{"compound": "Al₅CoNbTi₃", "space_group": "P4mm", "method": "PET-OMAD-S (machine-learned potential)", "mean atomic volume [Å^3/atom]": 15.0}
{"compound": "Ag₂LiSe₄Ta", "space_group": "Ima2", "method": "r2SCAN meta-GGA", "mean atomic volume [Å^3/atom]": 27.2}
{"compound": "Ge9Sn", "space_group": "I-4", "method": "PET-OMAD-S (machine-learned potential)", "mean atomic volume [Å^3/atom]": 23.9}
{"compound": "Sr2BiPO6", "space_group": "Cmc21", "method": "r2SCAN meta-GGA", "mean atomic volume [Å^3/atom]": 15.9}
{"compound": "Ga₄O₈Ti", "space_group": "C2/m", "system": "at p = 6 GPa", "method": "r2SCAN meta-GGA", "mean atomic volume [Å^3/atom]": 10.8}
{"compound": "alpha-Cr₂Ti", "system": "uniaxial strain ∥ [111]: -2.4%", "method": "PET-OMAD-S (machine-learned potential)", "mean atomic volume [Å^3/atom]": 12.9, "experiment": "unstrained Cr2Ti (P63/mmc): volume = 14.05 Å³/atom (diffraction)"}
{"compound": "Sr3Lu2O5Te", "space_group": "P4/mmm", "method": "HSE06 hybrid DFT", "mean atomic volume [Å^3/atom]": 19.0}
{"compound": "CO2", "space_group": "Pbcn", "method": "DFT-LDA", "mean atomic volume [Å^3/atom]": 12.6, "experiment": "CO2 (Pa-3): volume = 14.82 Å³/atom (150 K, diffraction)"}